DFT results

compound, space group, system, theory, remark, result, observed
ordered Al0.5Ga0.5Se, No. 8, -, SG4, -, mean electron mass 0.30 m_e, -
Ba4SrAu2S7O, Cm, -, hybrid DFT (HSE06), -, lattice constant a 12.76 Å; lattice constant b 9.644 Å; lattice constant c 8.111 Å; density 5.310 g/cm³; mean distance to the nearest neighbour 2.500 Å; β of the conventional cell 127.2 °, -
MoB2, No. 141, -, MACE-MPA-0 (machine-learned potential), without LO-TO splitting, top optical phonon 769 cm-1, -
Mg2CdZn3Te6, P3m1, -, GW (G0W0 from HSE06), -, calculated band gap 2.6 eV, -
PtHg2Zn3, No. 123, -, hybrid DFT (HSE06), -, energy of formation -0.2 eV/atom, -
TaAs, No. 109, -, MACE-MPA-0 (machine-learned potential), without LO-TO splitting, top optical phonon 257 cm-1, "highest zone-centre phonon 260.9 cm⁻¹ (non-centrosymmetric body-centred tetragonal, single crystal, 300 K, polarized Raman scattering)"
EuCa3Zn2, P4mm, -, PET-OMat-S (machine-learned potential), -, lowest optical phonon at the zone centre (negative if imaginary) 46.55 cm⁻¹, -
LuVO4, No. 13, -, DFT (PBEsol), without LO-TO splitting, top optical phonon 835 cm-1, LuVO4 (I41/amd): highest zone-centre phonon 899 cm⁻¹ (Raman)
CaCuGeSi2, No. 107, -, vdW-DF3-opt2, -, volume 18 Å³/atom, -
Tl2O, No. 164, -, rev-vdW-DF2, -, volume 24 Å³/atom, Tl2O (R-3m): volume 22.51 Å³/atom (diffraction)
Y2S2Te, No. 71, -, hybrid DFT (HSE06), -, calculated band gap 2.6 eV, -
ReO3-type WO3, -, -, PBEsol+SOC, -, lowest optical phonon at the zone centre (negative if imaginary) -275.5 cm⁻¹, -
ZrO2, No. 137, +1% (100) biaxial strain, WC, -, "energy relative to the unstrained cell 1.817 meV/atom; mean in-plane stress, positive in tension 2.798 GPa", -
Mg4IrPdIn2, No. 187, -, MACE-MPA-0 (machine-learned potential), -, elastic constant C44 24.07 GPa; Poisson's ratio (Hill average) 0.340; longitudinal speed of sound in a polycrystal 4.041 km/s; transverse speed of sound in a polycrystal 1.988 km/s; elastic Debye temperature 244.5 K, -
CaCo2O6, P-31m, "+2.25% uniaxial strain along [11-20], other dimensions held", DFT (r2SCAN), "doubtful: the cells may differ in a second way, such as a distortion that only some of them made, so their differences needn't come from the stated change", lowest optical phonon at the zone centre (negative if imaginary) -296.8 cm⁻¹, -
Au2Ni3AgIn2, No. 21, -, DFT (r2SCAN), -, lowest optical phonon at the zone centre (negative if imaginary) 41.37 cm⁻¹, -
Mn3CoB2, Fmm2, -, DFT (PBEsol), -, bulk modulus 313 GPa, -
SrMnIrAs2, No. 22, -, DFT (r2SCAN), -, longitudinal speed of sound in a polycrystal 3.657 km/s; transverse speed of sound in a polycrystal 1.792 km/s; elastic Debye temperature 219.8 K, -
Cd2Hg4Se5S, No. 8, -, MACE-MPA-0+D3(BJ) (machine-learned potential), -, energy of formation -0.3 eV/atom, -
ordered PtTa0.75Nb0.25, No. 139, -, DFT (PBEsol), -, density of states within about 0.2 eV of the Fermi level 0.558 states/eV per atom; shear modulus (Hill average) 131.2 GPa; Young's modulus (Hill average) 338.3 GPa; elastic constant C11 497.8 GPa; elastic constant C12 104.5 GPa; elastic constant C13 188.2 GPa, -
Cu3Pt, No. 25, -, hybrid DFT (HSE06), -, calculated band gap 0.0 eV, "Cu3Pt (disordered fcc (A1), Fm-3m): band gap 0 eV (metallic, no gap)"
Ir3Ga2B, No. 25, -, DFT (PBEsol), without LO-TO splitting, top optical phonon 624 cm-1, -
Sc5InYN7, No. 160, -, EV93, -, calculated smallest direct gap 1.291 eV, -
ordered SnS0.4Te0.6, No. 8, +2% (001) biaxial strain, DFT-LDA, -, volume 28 Å³/atom, -
hexagonal GaS, -, uniaxial strain ε = +1% along [11-20], SevenNet-0+D3(BJ) (machine-learned potential), -, volume 21 Å³/atom, unstrained GaS (P63/mmc): volume 21.57 Å³/atom (diffraction)
KCuSe, No. 63, -, hybrid DFT (HSE06), -, lowest optical phonon at the zone centre (negative if imaginary) 34.26 cm⁻¹, -
InGaSe3, No. 9, -, MACE-MPA-0 (machine-learned potential), -, energy of formation -0.6 eV/atom, -
RuRh3Al4, No. 47, -, DFT (PBEsol), -, elastic Debye temperature 547.7 K, -
LaGaOSe2, No. 39, -, PBE0, -, calculated band gap 2.8 eV, -
Ta3MoRu4Au4, Imm2, -, vdW-DF-C09, doubtful: it includes the strain energy of another functional's geometry, energy of mixing from TaRuAu and MoRuAu in the I4mm structure 10.86 meV/atom, -
HfPdAgGa, No. 216, -, hybrid DFT (HSE06), -, density of states within about 0.2 eV of the Fermi level 0.269 states/eV per atom; mean Fermi velocity 6.781 10⁵ m/s, -
Cs2SrSe2O8, R-3m, -, r2SCAN0+SOC, -, calculated band gap 7.6 eV, -